First-principles data

Q: What does CHGNet 0.3.0 (machine-learned potential) give for NbSi6C7 in R3m (+1% biaxial strain in the (0001) plane)?
A: The volume is 11.1 Å³ per atom.

Task: estimate the PBE result for CrGa4 in No. 12 (biaxially strained by +2% in the (001) plane).
Answer: volume 16.5 Å³ per atom

Q: What does PET-OMAD-S (machine-learned potential) give for AuCuSn2 in No. 164 (-1.2% axial strain in the [0001] direction)?
A: The volume is 20.2 Å³ per atom.

Task: estimate the r2SCAN result for ThCr2Si2-type BaCo2As2 in I4/mmm.
Answer: volume 19.7 Å³ per atom

Task: estimate the PBEsol result for Ba2ZrTiO6 in No. 225 (external pressure of 6 GPa).
Answer: volume 13.1 Å³ per atom

Task: estimate the LDA result for ScBSb2 in No. 156.
Answer: volume 22.0 Å³ per atom

Q: What does GFN1-xTB (tight binding) give for ZrTi3N4 in No. 12 (biaxially strained by +2% in the (010) plane)?
A: The volume is 9.6 Å³ per atom.

Task: estimate the rev-vdW-DF2 result for SnBiSbSe4 in No. 160.
Answer: volume 26.9 Å³ per atom

When LaMnO3 (Pnma) is measured, the volume is 12.12 Å³/atom (diffraction).
Q: What does PET-OMat-S (machine-learned potential) give for cubic perovskite lanthanum manganite?
A: The volume is 12.2 Å³ per atom.

Task: estimate the PBE+U result for MgAg2CrF7 in No. 74.
Answer: volume 13.8 Å³ per atom

Task: estimate the PBEsol result for AuAg9InSn in No. 99 (-1% axial strain in the [001] direction).
Answer: volume 17.5 Å³ per atom

Measurements on AlPO4 (P3121) find a volume of 12.86 Å³/atom (diffraction).
Q: What does r2SCAN give for berlinite (aluminum phosphate)?
A: The volume is 12.9 Å³ per atom.

In experiments on ZrSiO4 (I41/amd), the volume is 10.97 Å³/atom (diffraction).
Task: estimate the PBE result for ZrSiO4 in Cmmm.
Answer: volume 10.5 Å³ per atom

Task: estimate the PBEsol result for ZrTaTi2Si4 in No. 25 (external pressure of 6 GPa).
Answer: volume 14.8 Å³ per atom

Task: estimate the r2SCAN result for Mo6RhPt in No. 123.
Answer: volume 15.3 Å³ per atom

Q: What does PBE give for NbTaP2 in No. 187 (-2% axial strain in the [1-100] direction)?
A: The volume is 15.8 Å³ per atom.

Task: estimate the PET-OMat-S (machine-learned potential) result for NaLiNb2O6 in No. 146 (biaxially strained by +1.5% in the (11-20) plane).
Answer: volume 12.8 Å³ per atom

Task: estimate the PBEsol result for Cs4MgAs2Cl12 in No. 166 (biaxially strained by +1% in the (10-10) plane).
Answer: volume 29.2 Å³ per atom

In the lab, H4NF (P63mc) shows a volume of 10.17 Å³/atom (diffraction).
Q: What does PBEsol give for H4NF in No. 186?
A: The volume is 10.0 Å³ per atom.

In experiments on unstrained HgAl2Se4 (I-4), the volume is 24.99 Å³/atom (diffraction).
Task: estimate the MACE-MPA-0 (machine-learned potential) result for defect chalcopyrite HgAl2Se4 (biaxially strained by -3% in the (110) plane).
Answer: volume 26.0 Å³ per atom

Q: What does PET-MAD-S 1.6 (machine-learned potential) give for Ag3Cu3Sn2 in No. 25 (biaxially strained by +0.75% in the (100) plane)?
A: The volume is 16.7 Å³ per atom.

Task: estimate the BLYP result for wolframite-type scandium tantalate.
Answer: volume 12.2 Å³ per atom

Task: estimate the PBEsol result for CoNiAl2 in No. 4 (external pressure of 9 GPa).
Answer: volume 11.3 Å³ per atom

Task: estimate the MACE-MPA-0 (machine-learned potential) result for HfZr4O10 in No. 166 (external pressure of 5 GPa).
Answer: volume 11.1 Å³ per atom